{"compound": "monoclinic ordered In0.75Ga0.25P", "space_group": "Cm", "experiment": "In0.75Ga0.25P (P63mc): band gap = 1.6 eV (nanostructure, 10 K, photoluminescence assigned to band-to-band emission)", "method": "r2SCAN", "calculated band gap [eV]": 1.16}
{"compound": "orthorhombic Hg3SeTe2", "space_group": "Imm2", "method": "HSEsol", "calculated band gap [eV]": 0.00}
{"compound": "tetragonal Se5TaV", "space_group": "I4mm", "system": "at 3 GPa", "method": "PBEsol", "volume per atom [Å³/atom]": 33.8}
{"compound": "B3 aluminum phosphide", "experiment": "band gap = 2.5 eV (sphalerite, 298 K)", "method": "GW (G0W0@PBE)", "calculated band gap [eV]": 2.43}
{"compound": "monoclinic CdPbS4Sn2", "space_group": "C2/m", "system": "-0.75% biaxial strain in the (100) plane", "method": "MACE-MPA-0 (machine-learned potential)", "volume per atom [Å³/atom]": 25.2}
{"compound": "zinc-blende Sn0.5Ge0.5", "system": "+3% biaxial strain in the (001) plane", "method": "PBEsol", "calculated band gap [eV]": 0.00}
{"compound": "Ta4VC5", "space_group": "R-3m", "system": "+1% biaxial strain in the (0001) plane", "method": "PBE", "strain along the (0001) plane normal [%]": -0.761}
{"compound": "cubic Cd3Pd", "space_group": "Pm-3m", "method": "PET-MAD-S 1.6 (machine-learned potential)", "volume per atom [Å³/atom]": 18.6}
{"compound": "SnSiC2", "space_group": "P63mc", "system": "-0.75% uniaxial strain along [11-20]", "method": "PBEsol", "hole effective mass (harmonic mean over directions) [m_e]": 0.503, "strain energy [meV/atom]": 0.763, "axial stress under uniaxial loading (tensile positive) [GPa]": -2.318}
{"compound": "orthorhombic Mo2NbW2", "space_group": "Fmm2", "system": "-1.5% biaxial strain in the (001) plane", "method": "MACE-MPA-0 (machine-learned potential)", "strain energy [meV/atom]": 11.33, "average in-plane stress (tensile positive) [GPa]": -7.643}
{"compound": "NaCl-type tin antimonide", "method": "PBEsol", "remark": "without LO-TO splitting", "highest optical phonon frequency at Γ [cm-1]": 83}
{"compound": "orthorhombic NbO6Pb2Sc", "space_group": "Pmm2", "system": "-2% biaxial strain in the (010) plane", "method": "PBEsol", "length of lattice vector a [Å]": 3.922, "unit cell dimension b [Å]": 8.173, "c [Å]": 4.147, "ρ_calc [g/cm^3]": 8.097, "mean nearest-neighbour (NN) spacing [Å]": 2.033, "minimum first-shell distance around O [Å]": 1.834}
{"compound": "tetragonal CMn2Na2S", "space_group": "P4mm", "method": "LDA", "magnetic moment per atom [μB per atom]": 0.33}
{"compound": "trigonal CGe3", "space_group": "P3m1", "method": "GFN1-xTB (tight binding)", "D(E) averaged from about 0.2 eV below to about 0.2 eV above E_F [states/eV per atom]": 0.104}
{"compound": "rhombohedral AlCu", "space_group": "R-3m", "system": "+2.4% biaxial strain in the (10-10) plane", "experiment": "unstrained AlCu (C2/m): volume = 14.03 Å³/atom (diffraction)", "method": "PET-MAD-S 1.6 (machine-learned potential)", "volume per atom [Å³/atom]": 13.7}
{"compound": "fluorite-type CoSi2", "space_group": "Fm-3m", "method": "PBEsol", "remark": "without LO-TO splitting", "highest optical phonon frequency at Γ [cm-1]": 345}
{"compound": "orthorhombic F7FeK2Ni", "space_group": "Imma", "method": "r2SCAN", "magnetic moment per atom [μB per atom]": 0.27}
{"compound": "MnFeNi2", "space_group": "Pmmm", "method": "RPBE", "D(E) averaged from about 0.2 eV below to about 0.2 eV above E_F [states/eV per atom]": 0.813, "spin polarization ratio near the Fermi energy [%]": -47.98, "maximum site-projected spin moment [μ_B]": 3.283}
{"compound": "marcasite-type ruthenium diantimonide", "system": "+0.75% biaxial strain in the (100) plane", "method": "PBE", "lowest optical phonon frequency at Γ (imaginary shown as negative) [cm-1]": 84.53}
{"compound": "Zr2S3Se", "space_group": "P3m1", "method": "PBE+D3(BJ)", "CBM effective mass [m_e]": 0.55}
{"compound": "monoclinic Mo2Te8TiW", "space_group": "Cm", "system": "+1% biaxial strain in the (100) plane", "method": "LDA", "calculated band gap [eV]": 0.00}
{"compound": "RuNiGeSi", "space_group": "Pm", "method": "MACE-MPA-0 (machine-learned potential)", "heat of formation [eV/atom]": -0.42}
{"compound": "hexagonal ordered Si0.5Ge0.5", "space_group": "P6_3/mmc", "method": "MACE-MPA-0 (machine-learned potential)", "volume per atom [Å³/atom]": 18.4}
{"compound": "LaCu2Si2", "space_group": "I4/mmm", "method": "PBE", "D(E) averaged from about 0.2 eV below to about 0.2 eV above E_F [states/eV per atom]": 0.288}